Computed values

Q: What does r²SCAN give for cubic HfO2 (space group Fm-3m)?
A: The bulk modulus is 271 GPa.
In the lab, HfO2 (PbCl2 type, Pnma) shows a bulk modulus of 340 GPa.

Task: estimate the r²SCAN result for a freestanding sheet of Mo1 Re1 Se4 (uniaxial Δa/a0 = +0.5%, with a the shortest lattice vector).
Answer: work function 4.40 eV

Task: estimate the PBEsol+D3(BJ) result for Al4 C1 O4 (space group Cmc21, no. 36) (remark: doubtful: it includes the strain energy of another functional's geometry).
Answer: formation energy -2.29 eV/atom
Measurements on Al4 C1 O4 (Cmc21) find a formation enthalpy of -2303 kJ/mol (powder, 298.15 K, vapour pressure measurements).

Q: What does PET-OMAD-S (machine-learned potential) give for Ba1 N2 Zr1 (space group R-3m, no. 166) (remark: without LO-TO splitting)?
A: The highest zone-center phonon frequency is 559 cm-1.

Task: estimate the LDA result for Bi1 O6 Ru2 (space group P-31m, no. 162) (remark: doubtful: the average over energy may be far from the value at the Fermi level itself, and can even change the other way).
Answer: density of states within about 0.2 eV of the Fermi level 0.803 states/eV per atom

Task: estimate the GGA-PBEsol result for Al1 Co1 Sc2 (space group P4/mmm, no. 123) (with the lattice vectors of Sc2CoIn).
Answer: net magnetic moment 0.14 μB/atom

Task: estimate the LDA result for Co1 Rh1 Ti1 Tl1 (space group I-4m2, no. 119).
Answer: density of states within about 0.4 eV of the Fermi level 0.799 states/eV per atom and largest spin moment on one atom 0.878 μB

Task: estimate the GGA-PBEsol result for inverse Heusler Mn2CoAl (remark: doubtful).
Answer: largest spin moment on one atom 2.376 μB

Task: estimate the r2SCAN+D3(BJ) result for La3Al15Ge5O37 (space group Cc) (remark: doubtful: the cell isn't fully relaxed).
Answer: volume 10.1 Å³/atom

Q: What does PET-OMAD-S (machine-learned potential) give for C1 Ge2 Sn3 (space group P-4m2, no. 115) ([001] axis strained uniaxially by +0.75%)?
A: The energy relative to the unstrained cell is 0.256 meV/atom and the uniaxial stress, positive in tension is 0.481 GPa.

Task: estimate the HISS result for Cs3MnCl5 (space group I4/mcm).
Answer: bulk modulus 12 GPa

Q: What does TM give for ScIn5B2N8 (space group P3m1) (remark: doubtful: the gap is so narrow that the bands may be inverted)?
A: The hole mass (harmonic mean over directions) is 0.185 m_e.

Q: What does r²SCAN give for F8 Na3 Ta1 (space group C2/c, no. 15)?
A: The volume is 12.1 Å³/atom.
Experimentally, it has a volume of 12.28 Å³/atom (153 K, diffraction).

Q: What does GGA-PBEsol give for Mg1 Pb2 Te4 Zn1 (space group I-4, no. 82)?
A: The hole mass (harmonic mean over directions) is 0.617 m_e.

Task: estimate the GGA-PBEsol result for F4 Sb1 Tl1 (space group C2, no. 5).
Answer: formation energy -2.13 eV/atom

Task: estimate the optB88-vdW result for 4H-Si (space group P63/mmc).
Answer: volume 20.4 Å³/atom
As measured, Si (Fd-3m) has a volume of 20.02 Å³/atom (298 K, diffraction).

Q: What does rev-vdW-DF2 give for Br5 Cs2 Hf1 I1 (space group I4mm, no. 107)?
A: The median energy of the optical transitions is 7.197 eV and the hole mass (harmonic mean over directions) is 0.856 m_e.

Task: estimate the SevenNet-0 (machine-learned potential) result for Mg2 O6 Ti1 Zr1 (space group R3, no. 146) (ε_biax = +3% in the (11-20) plane).
Answer: energy relative to the unstrained cell 15.47 meV/atom and mean in-plane stress, positive in tension 7.035 GPa

Task: estimate the SCAN0 result for Ba3In2O6 (space group I4/mmm) (-2.4% biaxial strain in the (001) plane, other dimensions held).
Answer: onset of strong absorption (10 per μm) 4.198 eV, refractive index at 589 nm 1.927, extinction coefficient at 589 nm 0.000, refractive index at 193 nm 2.216 and extinction coefficient at 193 nm 0.310

Q: What does HSE give for CmPd3 (space group Pm-3m, no. 221)?
A: The density of states within about 0.4 eV of the Fermi level is 0.230 states/eV per atom and the largest spin moment on one atom is 6.802 μB.

Task: estimate the GGA-PBEsol result for PtNiGeSi (space group P4mm).
Answer: formation energy -0.41 eV/atom

Q: What does BEEF-vdW give for TiNi4Ga3 (space group I4/mmm)?
A: The formation energy is -0.45 eV/atom.

Q: What does r²SCAN give for RhAg3Cu4 (space group P2/m) (+2.4% biaxial strain in the (001) plane, other dimensions held)?
A: The density of states within about 0.2 eV of the Fermi level is 0.486 states/eV per atom, the energy relative to the unstrained cell is 15.71 meV/atom and the mean in-plane stress, positive in tension is 6.869 GPa.

Q: What does HLE17 give for Ag1 O2 Sr1 (space group Cmmm, no. 65)?
A: The computed band gap is 0.00 eV.

Task: estimate the HSE result for Al1 O6 Pb2 Ta1 (space group Fm-3m, no. 225).
Answer: computed band gap 3.77 eV

Q: What does LDA give for Ir8 Ni3 (space group C2/m, no. 12)?
A: The density of states within about 0.4 eV of the Fermi level is 1.204 states/eV per atom.

Q: What does DD-r2SCANH give for Al1 O3 Sb1 (space group R3m, no. 160)?
A: The computed smallest direct gap is 4.936 eV.

Task: estimate the GGA-PBEsol result for Au2 Nb2 Ta1 (space group I4/mmm, no. 139).
Answer: elastic constant C33 303.7 GPa, elastic constant C44 80.23 GPa, Poisson's ratio (Hill average) 0.341, longitudinal speed of sound in a polycrystal 4.514 km/s, transverse speed of sound in a polycrystal 2.219 km/s and elastic Debye temperature 287.1 K

Task: estimate the GGA-PBEsol result for Cs2KPb2Cl8 (space group P-1).
Answer: formation energy -1.47 eV/atom

Task: estimate the GGA-PBEsol result for Cr6 Fe7 (space group R-3m, no. 166) (ε_biax = +1% in the (0001) plane) (remark: doubtful).
Answer: strain normal to the (0001) plane -0.600 %

Q: What does HSE give for Ag2 As1 Cs4 P1 (space group Amm2, no. 38) (ε_biax = -0.8% in the (100) plane)?
A: The volume is 36.5 Å³/atom.

Q: What does v2-sregTM give for Al6 Hf1 Ti1 Tl4 (space group I-42m, no. 121)?
A: The density of states within about 0.4 eV of the Fermi level is 0.459 states/eV per atom.